Computed values

SiGe [P3m1], (11-20) surface, 7.8 Å film, hydrogen-capped
functional: HSE06@PBE
CBM depth below vacuum: 3.1 eV

Cd2SeTe [P3m1], (11-20) surface, 4.4 Å film
functional: PBEsol
CBM depth below vacuum: 3.5 eV

InAl2Se2S, sheet
functional: PBEsol
remark: doubtful
CBM depth below vacuum: 3.9 eV

orthorhombic plumbous oxide, two-dimensional structure, 1 layer
functional: PBE+D3(BJ)
CBM depth below vacuum: 2.1 eV

chalcopyrite AGS(110) slab, 6.0 Å film
functional: HSE06@PBE
CBM depth below vacuum: 3.9 eV

SiSn [Imm2], (100) surface, 4.2 Å film, hydrogen-capped
functional: r2SCAN
CBM depth below vacuum: 3.0 eV

alpha-SnO [P4/nmm], sheet, 4 layers
functional: PBE+D3(BJ)
CBM depth below vacuum: 4.0 eV
lab value: SnO (P4/nmm): electron affinity = 3.8 eV (printed film about 4 nm thick, UPS)

ordered Hf₀.₅Ti₀.₅O₂(001) slab [C2/m], 12.9 Å film
functional: r2SCAN
CBM depth below vacuum: 3.4 eV

ordered Mg₀.₅Zn₀.₅O(112̄0) slab [P3m1], 9.9 Å film
functional: PBE
CBM depth below vacuum: 3.7 eV

TiPtGe₂(100) slab [Pmn2₁], 3.7 Å film
functional: PBE
CBM depth below vacuum: 4.2 eV

SiCO₄(110) slab [C222₁], 13.5 Å film
functional: PBE
CBM depth below vacuum: 5.5 eV

WSeS [C2/m], sheet, 1 layer
functional: rev-vdW-DF2
CBM depth below vacuum: 3.7 eV

galena (lead sulphide), (001) facet, 5.9 Å film
functional: PBEsol
CBM depth below vacuum: 2.9 eV
lab value: PbS (Fm-3m): electron affinity = 4.6 eV (300 K)

ordered Ga₀.₂Al₀.₈As(100) slab [I4̄], 18.0 Å film
functional: PBE+D3
CBM depth below vacuum: 4.3 eV

In₃NPAs(112̄0) slab [P3m1], 8.0 Å film
functional: PBEsol
CBM depth below vacuum: 4.5 eV

Ge2SSe [Pmc21], sheet, 2 layers
functional: HSE06@PBE
remark: doubtful
CBM depth below vacuum: 3.3 eV

YSc2InN4 [I4/mmm], (100) surface, 4.6 Å film
functional: PBEsol
CBM depth below vacuum: 2.3 eV

KTlBr₂(112̄0) slab [P3̄m1], 9.0 Å film
functional: HSE06@PBE
CBM depth below vacuum: 2.1 eV

monoclinic GaAlO3 [C2/m], (001) surface, 11.0 Å film
functional: PBE+D3
CBM depth below vacuum: 5.2 eV

β-Si3N4 [P63/m], (0001) surface, 5.8 Å film
functional: PBE+D3(BJ)
CBM depth below vacuum: 3.6 eV
lab value: Si3N4 (amorphous): electron affinity = 2.1 eV

zinc-blende GaP [F-43m], (110) surface, 3.8 Å film
functional: PBEsol+D3(BJ)
CBM depth below vacuum: 3.9 eV
lab value: electron affinity = 3.45 eV (single crystal, (110) face, cleaved surface, approximate preliminary value, photoemission)

TiSSe [R3m], two-dimensional structure, 2 layers
functional: PBE+D3(BJ)
remark: doubtful: the smearing may have much effect on the result
CBM depth below vacuum: 5.9 eV

ordered AlP₀.₅Sb₀.₅(112̄0) slab [P3m1], 12.3 Å film
functional: HSE06@PBE
CBM depth below vacuum: 3.7 eV

Ca₃CdO₄(110) slab [P4/mmm], 11.9 Å film
functional: HSE06
CBM depth below vacuum: 1.7 eV

Al₅GaSe₃S₃, two-dimensional structure
functional: HSEsol
remark: doubtful
CBM depth below vacuum: 3.7 eV

rock salt strontium monotelluride(110) slab, 11.7 Å film
functional: HSEsol
CBM depth below vacuum: 2.5 eV
lab value: SrTe (Fm-3m): electron affinity = 2.4 eV (temperature dependence of conductivity and thermionic emission)

rock salt caesium chloride(001) slab [Fm3̄m], 3.5 Å film
functional: HSE06
CBM depth below vacuum: 1.1 eV

Ga₂AlSb₃(100) slab [Imm2], 4.4 Å film
functional: HSE06@PBE
CBM depth below vacuum: 3.6 eV

cassiterite (tin(IV) oxide), (100) facet, 12.1 Å film
functional: MS2
CBM depth below vacuum: 6.6 eV
lab value: SnO2 (P42/mnm): electron affinity = 4.5 eV

ThSiO₄ (thorium(IV) silicate), thin film exposing the (110) face, about 13 Å thick, with S for the outermost O
functional: PBEsol
CBM depth below vacuum: 3.9 eV

TlPbI₃ (thallium lead triiodide) [Cmcm], (110) facet, 17.5 Å film
functional: r2SCAN
CBM depth below vacuum: 3.5 eV

Mg2Ge3O8, (100) film, about 10 Å thick (on the ordered crystal's own axes)
functional: HSE06@PBE
CBM depth below vacuum: 2.0 eV